Computed values

Q: What does mBJ give for Pb2CdSeTe2 [P3m1]?
A: The theoretical widest gap near the Fermi level is 0.766 eV and the theoretical gap between filled and empty levels is 0.766 eV.

Q: What does DFT-r2SCAN give for W substituting for Nb in NbCoGe [F-43m] (1 in 8) (remark: doubtful: the moment doesn't fit the electron count, so bands are partly filled on this k-mesh)?
A: The theoretical widest gap near the Fermi level is 1.117 eV and the theoretical gap between filled and empty levels is 0.000 eV.

Q: What does DFT-HSE06 give for Cl replacing O (1-fold site) in ordered Sr0.5Ca0.5SO4 [#164] (1/24 substitution)?
A: The theoretical widest gap near the Fermi level is 2.479 eV, the theoretical gap between filled and empty levels is 2.380 eV, the net spin moment of the cell is 1 μB and the largest spin moment on one atom is 0.260 μB.

Task: estimate the HISS result for K2S2O5 [#11].
Answer: theoretical widest gap near the Fermi level 5.398 eV and theoretical gap between filled and empty levels 5.398 eV

Q: What does DD-PBE0 give for Pb replacing Al (6-fold site) in AlGaMgO4 [#8] (1/8 substitution)?
A: The theoretical widest gap near the Fermi level is 2.392 eV, the theoretical gap between filled and empty levels is 2.151 eV, the net spin moment of the cell is 1 μB and the largest spin moment on one atom is 0.309 μB.

Task: estimate the r2SCAN+D4 result for In2CdGa5Se6S2 [Cm] (far pair).
Answer: theoretical widest gap near the Fermi level 0.727 eV and theoretical gap between filled and empty levels 0.000 eV

Task: estimate the DFT-r2SCAN result for N replacing C in CuCsC2 [#131] (1/16 substitution).
Answer: theoretical widest gap near the Fermi level 1.581 eV and theoretical gap between filled and empty levels 0.000 eV

Q: What does DFT-r2SCAN give for neutral O at an interstitial site in InHg2AgS4 [#121] (supercell size: 32 atoms)?
A: The theoretical widest gap near the Fermi level is 0.466 eV and the theoretical gap between filled and empty levels is 0.466 eV.

Q: What does DFT-HSE06 give for ordered AlTa0.5Nb0.5O4 [#5]?
A: The theoretical widest gap near the Fermi level is 4.394 eV and the theoretical gap between filled and empty levels is 4.394 eV.

Task: estimate the DFT-PBEsol result for a neutral Zr self-interstitial in ordered BaZr0.5Ti0.5O3 [#99] (supercell size: 30 atoms) (remark: doubtful: the cell isn't fully relaxed).
Answer: theoretical widest gap near the Fermi level 1.696 eV and theoretical gap between filled and empty levels 0.000 eV
As measured, undoped BaZr0.5Ti0.5O3 (alloy, Pm-3m) has a band gap of 3.3 eV (diffuse reflectance).

Q: What does DFT-HSE06 give for S replacing P (site 1 of 2) in SrP [#189] (1/18 substitution)?
A: The theoretical widest gap near the Fermi level is 0.676 eV and the theoretical gap between filled and empty levels is 0.000 eV.

Task: estimate the DD-PBE0 result for Sb replacing S (site 4 of 4) in Cd5MgS6 [#146] (with 4.17% antimony) (remark: doubtful: the k-mesh, or the interpolation on it, may be too coarse).
Answer: theoretical widest gap near the Fermi level 0.995 eV